Computed values

Compound & Symmetry & Case & Method & Remark & Result & expt. \\
\hline
Pb$_2$RuTaO$_6$ & P4/mmm, No. 123 & +2% (110) biaxial strain, out-of-plane dimension fixed & OFR2 & - & magnetic moment 0.10 μB/atom & - \\
Co$_2$Pd$_2$Cu$_3$ & Imm2, No. 44 & uniaxial strain ε = +1% along [100] & DFT-r2SCAN & - & density of states within about 0.2 eV of the Fermi level 0.645 states/eV per atom; spin polarisation near the Fermi level -54.71 %; largest spin moment on one atom 2.164 μB; energy relative to the unstrained cell 0.211 meV/atom; uniaxial stress, positive in tension 0.795 GPa & - \\
Sc$_4$RhCo$_2$Ag & R-3m, No. 166 & - & DFT-HSE06 & doubtful: a missing or small moment may come from starting with too little spin, or none & density of states within about 0.2 eV of the Fermi level 0.506 states/eV per atom & - \\
Pb2CdSnS4 & P4mm & - & WC & - & volume 24.0 Å³/atom & - \\
CoPdNi$_2$Si$_4$ & Pm, No. 6 & -3% (001) biaxial strain & rev-vdW-DF2 & - & density of states within about 0.2 eV of the Fermi level 0.279 states/eV per atom & - \\
1T-PdS2 & P-3m1 & - & vdW-DF-cx & - & volume 16.6 Å³/atom & PdS2 (Pbca): volume 18.99 Å³/atom (diffraction) \\
HgZnSeTe & C2, No. 5 & P1 ordered phase, 50% dissimilar pairs & mBEEF & doubtful: it includes the strain energy of another functional's geometry & formation energy -0.40 eV/atom & - \\
NbMnNiAl & F-43m, No. 216 & - & DFT-HSE06 & doubtful: a missing or small moment may come from starting with too little spin, or none; without LO-TO splitting & highest zone-center phonon 322 cm-1 & - \\
C$_5$H$_{12}$N$_2$S & P2$_1$/c, No. 14 & P = 0.5 GPa & r2SCAN+D3(BJ) & - & lattice constant a 8.785 Å; lattice constant b 9.635 Å; density 1.311 g/cm³; mean distance to the nearest neighbour 1.120 Å; shortest distance from N to its first shell of neighbours 1.021 Å; longest distance from N to its first shell of neighbours 1.022 Å & - \\
CoCu3 & Cmmm & - & DFT (LDA) & - & formation energy 0.12 eV/atom & - \\
VCoGe$_2$ & P4/nmm, No. 129 & - & optB88-vdW & - & volume 14.1 Å³/atom & - \\
Fe4Ni5 & I4/mmm & - & MS0 & - & magnetic moment 1.68 μB/atom & - \\